Calculated properties

Crystal	Space group	Case	Functional	Remark	Result	measured
orthorhombic CaSn	Cmcm	-	PBE	-	density ρ 4.286 g cm⁻³; mean NN distance 3.111 Å; cell parameter a 4.820 Å; unit-cell edge length b 11.62 Å; unit cell dimension c 4.395 Å; ⟨d⟩ from the Sn site to its 2 NNs 2.960 Å	a = 4.81, b = 11.54, c = 4.35 Å (base-centered orthorhombic Cmcm, single crystal, single-crystal X-ray diffraction, on the paper's own axes)
trigonal PtS2	P-3m1	(0001) plane strained biaxially by +2%	LDA	-	lowest optical phonon frequency at Γ (imaginary shown as negative) 287.2 cm^-1	-
hemimorphite (H2Zn2SiO5)	-	-	r²SCAN	-	cell volume per atom 11.5 Å3/atom	volume = 11.46 Å³/atom (70 K, diffraction)
monoclinic As2Sb2S3Te3	Cm	-	PBEsol	-	formation energy per atom -0.08 eV/atom	-
tetragonal CuMnSb	I-4m2	-	revTPSS	-	average DOS within approximately ±0.4 eV of the Fermi level 0.340 states/eV per atom; highest spin moment of any atom 3.895 μ_B	CuMnSb (cubic, F-43m): ordered moment = 3.9 μB (for Mn, 4.2 K)
SnVS4	-	nanosheet	RPBE	-	average DOS within approximately ±0.2 eV of the Fermi level 0.472 states/eV per atom; degree of spin polarisation around E_F 80.76 %; highest spin moment of any atom 1.081 μ_B	-
rhombohedral Li2IrReO6	R3	-	SevenNet-0 (machine-learned potential)	-	incompressibility 131 GPa	-
monoclinic HfV3O8	Pm	-	PBE0	-	highest spin moment of any atom 0.792 μ_B	-
cubic perovskite YAlO3	-	under 2 GPa pressure	WC	-	calculated direct band gap 3.422 eV	-
cubic VSe	Fm-3m	-	WC	not the ground state	calculated E_g 0.00 eV	-
CoPtSi2	P21	-	PBEsol	-	⟨d⟩ from the Pt site to its 13 NNs 2.684 Å	-
monoclinic C2GeSi	C2/m	-	PBE+D3	-	cell volume per atom 11.3 Å3/atom	-